When Pt5Mn [P4/mmm] is calculated with PET-OMat-S (machine-learned potential) (remark: not the ground state), the E_f is -0.17 eV/atom. We ran SevenNet-0 (machine-learned potential) on TaMoCo3Al3 [Pmm2] (remark: without LO-TO splitting) and found that its highest-frequency Γ mode without LO–TO splitting is 368 cm-1. When monoclinic Cd₃Se₄Sn [P2/c, no. 13] is calculated with r2SCAN meta-GGA, the mean atomic volume is 24.0 Å^3/atom. When monoclinic Bi₂FeO₆Ru [C2/m, no. 12] is calculated with DFT (PBEsol), the lattice constant a is 5.700 Å, the lattice constant b is 5.325 Å, the unit-cell parameter c is 7.986 Å, the mass per unit volume is 9.192 g/cm^3, the mean NN distance is 2.012 Å and the conventional-cell β is 90.77 degrees. We ran r2SCAN+rVV10 on CoNi2Rh3Al6 [Pm] and found that its magnetic moment per atom is 0.09 μB per atom. When triclinic CdCu₂GeSe₂Te₂ [P1, no. 1] is calculated with r2SCAN meta-GGA, the lattice constant a is 5.975 Å, the lattice constant b is 5.987 Å, the unit-cell parameter c is 7.113 Å, the mass per unit volume is 5.835 g/cm^3 and the mean NN distance is 2.490 Å. We ran r2SCAN+SOC on monoclinic NbV₁₀W [C2/m, no. 12] (Immm ordering) and found that its density of states N(E) averaged over approximately E_F ± 0.4 eV is 1.451 states/eV per atom. When orthorhombic Ba₃CaS₄ [Pmma, no. 51] is calculated with DFT (PBEsol), the configurational energy (P4/mmm ordering taken as zero) is -1.871 meV atom⁻¹. When tetragonal GeHg₂Te₄ [I4̄, no. 82] is calculated with GAM, the mean atomic volume is 37.5 Å^3/atom. We ran SevenNet-l3i5 (machine-learned potential) on orthorhombic Cu₂GeTe₄Zn [Aem2, no. 39] and found that its E_f is -0.17 eV/atom. We ran DFT-LDA on tetragonal Cu₄Zn₃ [I4/mmm, no. 139] and found that its density of states N(E) averaged over approximately E_F ± 0.2 eV is 0.272 states/eV per atom. We ran DD-r2SCANH on trigonal Al₃B₃N₃P₂Sb [P31m, no. 157] (ε_biax = +1.5% in the (0001) plane) and found that its calculated energy band gap is 1.39 eV. When a freestanding sheet of vanadium(III) oxychloride (VOCl) is calculated with r2SCAN meta-GGA, the largest local magnetic moment (spin contribution) is 1.877 μB. When tetragonal Co₅Mn₂Pt [P4mm, no. 99] (ε_biax = +2% in the (110) plane) is calculated with PBEsol+DMFT, the largest persistent d-electron local moment in the paramagnet is 3.544 μB and the maximum short-time (τ = 0) d-shell moment is 3.709 μB. When monoclinic indium tantalate is calculated with MACE-MPA-0 (machine-learned potential), the mean atomic volume is 12.5 Å^3/atom. Experiment gives InTaO4 (P2/c) a volume of 11.98 Å³/atom (diffraction). When ZrHgS2 [R-3m] is calculated with DFT (PBEsol), the mean atomic volume is 23.5 Å^3/atom.